Calculated properties

crystal	space group	case	experiment	method	remark	atomic volume [Å^3/atom]
Sc3Cu2Zn	P4/mmm	-	-	DFT-r2SCAN	-	17.5
CaMgBiH	P4/nmm	-	-	DFT-PBEsol	-	21.3
MgHfAgZn	F-43m	-	-	revTPSS	-	17.4
Lu2NiZnSi2	Pmm2	-	-	DFT-PBEsol	doubtful: it relaxed to a cell whose proportions differ from the given one's by over 8%	16.9
Ga4AlAs3N2	C2	at 16 GPa	-	PBEsol+D3(BJ)	-	15.2
NaScCdCl6	P3	-	-	r2SCAN+SOC	-	21.9
LiCu3TiTe4	P-43m	-	-	DFT-HSE06	-	25.5
Mn3ZnC	Pm-3m	-	-	DFT-PBEsol	-	10.8
TaZr2Mn	Immm	-	-	r2SCAN+rVV10	-	18.0
coloradoite (mercury telluride)	-	+1% uniaxial strain along [111]	unstrained HgTe (F-43m): volume 33.85 Å³/atom (diffraction)	DFT-r2SCAN	-	35.7
tungsten dinitride	P-6m2	+2.4% biaxial strain in the (10-10) plane	unstrained WN2 (R-3m): volume 13.18 Å³/atom (diffraction)	DFT-PBEsol	-	9.7
CuAgO2	Pmna	-	CuAgO2 (R-3m): volume 12.39 Å³/atom (diffraction)	DFT-PBEsol	-	12.3
Ba2GaSi	Amm2	-	-	SevenNet-0 (machine-learned potential)	-	33.9
Ag3Au2Sn	C2	-	-	r2SCAN+SOC	-	18.2
In3AlSb2As2	C2	at 1 GPa	-	DFT-r2SCAN	-	29.6
Na2In2SiGe3O12	P1	-	-	SevenNet-0 (machine-learned potential)	-	12.9
MgZn3Ge4As8	P1	-	-	DFT-r2SCAN	-	23.1
PdRuF6	R-3	-	-	SevenNet-0 (machine-learned potential)	-	14.2
3R-NbSe2	R3m	+0.5% biaxial strain in the (0001) plane	unstrained NbSe2 (R3m): volume 21.62 Å³/atom (diffraction)	DFT (LDA)	-	20.8
Cd2Rh2Ge	C2/m	-	-	N12	-	17.3
beryllium oxide	I4/m	-	BeO (P63mc): volume 6.90 Å³/atom (diffraction)	WC	-	8.2
wurtzite AlN	P63mc	-1% uniaxial strain along [0001]	unstrained AlN (P63mc): volume 10.43 Å³/atom (diffraction)	MEAM (force field)	-	10.4
Cu2CdHfSe2Te2	Fmm2	-	-	DFT-PBEsol	-	26.2
Ru3Pt	Pm-3m	-	-	MS-B86bl	-	13.8
Ba2Zn4AlGaSn2	Amm2	-	-	r2SCAN+rVV10	-	23.5
MgLaRh4	F-43m	-	-	DFT-PBEsol	-	17.2
NbIr5Al4	P4/mmm	-	-	DFT-PBEsol	-	13.8
Rb4HCl2Br	P2/m	-0.5% uniaxial strain along [100]	-	B1WC	-	35.1
Na2AcYTe2S2	P2/m	-	-	DFT-PBEsol	-	29.7
BaSrCu3O5	Amm2	-3% biaxial strain in the (001) plane	-	DFT-PBEsol	-	13.4
In2AlGaS4	Cm	+0.5% biaxial strain in the (010) plane	-	DFT-PBEsol	-	23.3
Ga6P3As2Sb	P-4m2	-	-	PET-MAD-S 1.6 (machine-learned potential)	-	22.4